Within r2SCAN+D3(BJ), a neutral Se vacancy (6-fold site) in Bi3Se4 [R-3m] (28-atom cell) is found to have an average outward movement of the atoms coordinating the defect site of -0.435 Å and a maximum displacement of a host atom from its unrelaxed position of 2.461 Å.

Boron replacing zinc (site 3 of 3) in Zn4GeSi3N8 [P-4] (site fraction 1/8) was studied in mBJ, where its calculated largest eigenvalue gap in the neighborhood of the Fermi level equals 3.071 eV and its calculated HOMO-LUMO gap equals 0.000 eV.

AgCo(11-20) surface [P-6m2] (6.7 Å thin film) was studied in LDA, where its workfunction equals 4.4 eV.

GaAl11 [Amm2] was studied in LDA, where its electronic DOS in a window of about ±0.4 eV centered on the Fermi energy equals 0.383 states/eV per atom.

hafnium titanate (HfTiO4) [I41/a] was studied in PBE (remark: doubtful: it includes the strain energy of another functional's geometry), where its ΔE_f equals -3.3 eV per atom. When HfTiO4 (orthorhombic alpha-PbO2 type, disordered, Pbcn) is measured, the formation enthalpy is -2034 kJ/mol (powder, 298 K, oxide-melt solution calorimetry with tabulated oxide enthalpies).

Germanium replacing gallium (site 3 of 5) in Ga5PSb4 [R3m] (Ge doping level: 6.67%) was studied in PBE, where its a equals 4.319 Å, its lattice parameter c equals 52.77 Å, its average nearest-neighbor distance at the 4-coordinate dopant site equals 2.709 Å and its lattice volume change on a per-atom basis equals 0.910 %.

A neutral N vacancy (site 1 of 2) in β-Si3N4 [P63/m] (28-atom cell, N-rich) was studied in PBEsol, where its formation enthalpy equals 5.5 eV.

Within PBEsol, hexagonal close-packed magnesium(10-10) surface (22.0 Å thin film) is found to have a workfunction of 3.7 eV. As measured, Mg (P63/mmc) has a work function of 3.61 eV (contact potential difference).

Within r2SCAN, tungsten replacing bismuth in NbBiK2O6 [Fm-3m] (site fraction 1/4) is found to have a ΔE_sub of -6.5 eV.

bismuth telluroiodide (BiTeI) [P3m1] was studied in PBE+D3(BJ), where its a equals 4.338 Å, its lattice parameter c equals 6.819 Å, its ρ equals 6.925 g/cm3, its average nearest-neighbour interatomic distance equals 3.117 Å and its mean layer spacing equals 6.819 Å. When it is measured, a = 4.31, c = 6.83 Å (CdI2 type (C6)) and the density is 6.91 g/cm³.

Pt2PdCs2Se4(110) surface [Fmmm] (8.6 Å thin film) was studied in r2SCAN, where its workfunction equals 4.3 eV.

Within PBEsol, BiSbSTe2(010) surface [Cm] (8.4 Å thin film) is found to have an average nearest-neighbour interatomic distance of 2.698 Å, a film thickness measured between the outermost atomic centers of 6.684 Å and a shortest interatomic distance d_min of 2.419 Å.

hcp nickel(11-20) surface [P63/mmc] (6.2 Å thin film) was studied in EAM (force field), where its surface energy per unit area equals 2.0 J/m^2. In experiments on Ni (Fm-3m), the mean surface energy is 1.73 J/m².

VTaN2 [P-6m2] was studied in PET-MAD-S 1.6 (machine-learned potential) (remark: without LO-TO splitting), where its top zone-centre optical mode equals 697 cm^-1.

Within PET-OMat-S (machine-learned potential), a neutral nitrogen vacancy (next to 3 Hf and 3 Zr) in TiZrHfN3 [P3m1] (24 atoms per supercell, pure elements as reference) is found to have a formation enthalpy of 3.5 eV.

A 2D slab of Ga4In3Al5Te2Se10 was studied in HSE06 (remark: doubtful), where its electron affinity (EA) equals 3.5 eV.

AlGaAs2(11-20) surface [R3m] (8.0 Å thin film) was studied in SevenNet-l3i5 (machine-learned potential), where its surface energy per unit area equals 0.6 J/m^2.

AlB3N3P(010) surface [Cm] (7.0 Å thin film) was studied in HSE06@PBE, where its electron affinity (EA) equals 3.7 eV.

Within SevenNet-0 (machine-learned potential), YGe2TaO8 [I-4] is found to have an average volume per atom of 11 Å3/atom.

Within PBE, Ga2Al3P4Sb [Cm] is found to have a calculated band gap of 0.8 eV.

Mo2WNbS8 [P-6m2] was studied in PBE+D3(BJ), where its ρ equals 5.688 g/cm3, its average nearest-neighbour interatomic distance equals 2.418 Å, its a equals 3.188 Å, its lattice parameter c equals 24.05 Å, its avg. distance from W to its 6 NNs equals 2.414 Å and its avg. distance from Nb to its 6 NNs equals 2.443 Å.

gamma-MoC [P-6m2] was studied in r2SCAN, where its electronic DOS in a window of about ±0.4 eV centered on the Fermi energy equals 0.208 states/eV per atom.

The (11-20) surface of cadmium metaarsenate (CdAs2O6) [P-31m] (7.3 Å thin film) was studied in PBEsol, where its electron affinity (EA) equals 6.1 eV.

Within LDA, In3Ga2As5(11-20) surface [R3m] (4.2 Å thin film) is found to have a valence band maximum below the vacuum level of 5.3 eV.

Within r2SCAN, Al3Mg5 [Amm2] is found to have an electronic DOS in a window of about ±0.4 eV centered on the Fermi energy of 0.388 states/eV per atom.

Within PBE, Zn3CoO4 [Pm] (remark: doubtful) is found to have an electronic DOS in a window of about ±0.4 eV centered on the Fermi energy of 0.125 states/eV per atom.

Within r2SCAN, VTiO4(010) surface [Cmmm] (12.9 Å thin film) is found to have a workfunction of 5.5 eV.

PtPdSi2 [Pmc21] (under +2.4% of biaxial strain in the (010) plane (on the ordered crystal's own axes)) was studied in rSCAN, where its electronic DOS in a window of about ±0.4 eV centered on the Fermi energy equals 0.236 states/eV per atom.

Within revTPSS, Cs3Mg3Br5Cl4 [P-1] (remark: doubtful: it includes the strain energy of another functional's geometry) is found to have a ΔE_f of -1.9 eV per atom.

Within RPBE+D3, carbon replacing boron (next to 6 B) in boron subarsenide (B6As) (site fraction 1/24) (remark: doubtful: it includes the strain energy of another functional's geometry) is found to have a ΔE_sub of 3.0 eV.

Within optB88-vdW, a film, in (010) orientation, of NiPdSi2 (approximately 12 Å thick, indexed in the ordered unit cell, with Pt on the outermost Pd sites) is found to have an electronic DOS in a window of about ±0.2 eV centered on the Fermi energy of 0.470 states/eV per atom.

Within TPSS, Ru7Au [C2/c] (middle pair) is found to have an electronic DOS in a window of about ±0.4 eV centered on the Fermi energy of 0.968 states/eV per atom.